Simulation summary

| Formula | Symmetry | Method | Volume per atom [Å^3/atom] | experiment |
|---|---|---|---|---|
| HgPt2O6 | Pnnm | r2SCAN meta-GGA | 11.5 | - |
| NiFe2GaTe2 | P6_3/mmc | r2SCAN meta-GGA | 20.3 | - |
| PbSc2O4 | Pnma | r²SCANh | 12.7 | - |
| NaCaBiTi3O3F12 | Cc | r²SCANh | 14.3 | - |
| LiMgBeBC2 | Pmma | r2SCAN meta-GGA | 8.5 | - |
| HfAl3C3 | P6_3/mmc | r2SCAN meta-GGA | 11.5 | - |
| beta-V2N | P-31m | r2SCAN meta-GGA | 10.3 | - |
| Rb3As9P2 | Pbcn | r²SCAN+rVV10 | 31.6 | - |
| ordered Mg0.5Cd0.5GeAs2 | I-4 | r²SCAN+rVV10 | 24.6 | - |
| CaScRuH6 | F-43m | r2SCAN meta-GGA | 9.3 | - |
| SrW2O7 | P2_1/c | r2SCAN meta-GGA | 12.9 | - |
| B2O3 | Cm | HSE06 hybrid DFT | 15.2 | B2O3 (P3121): volume 9.05 Å³/atom (diffraction) |
| CsCu2AsO4 | I-42d | r²SCAN+U | 19.5 | - |
| Mg3CuGa4 | P4/mmm | r2SCAN meta-GGA | 17.0 | - |
| CuPt2O4 | I4_1/a | r²SCAN+U | 11.4 | - |
| C40 VSi2 | P6422 | r2SCAN meta-GGA | 12.5 | volume 12.82 Å³/atom (diffraction) |
| BeB10C4 | C2 | r²SCAN+rVV10 | 7.0 | - |
| VCr2MnAl | R3m | r2SCAN meta-GGA | 13.2 | - |
| GeOsSe | Pmn2_1 | r²SCAN+rVV10 | 17.3 | - |
| InAsSe3 | P3m1 | r²SCAN+rVV10 | 24.4 | - |
| ScMgB4 | Immm | r2SCAN meta-GGA | 9.8 | - |
| LiCd3 | Pm-3m | r2SCAN meta-GGA | 19.9 | - |
| TaMo3 | Imma | r2SCAN meta-GGA | 16.1 | - |
| CuZnAsO4 | Pnma | r²SCAN+U | 11.0 | - |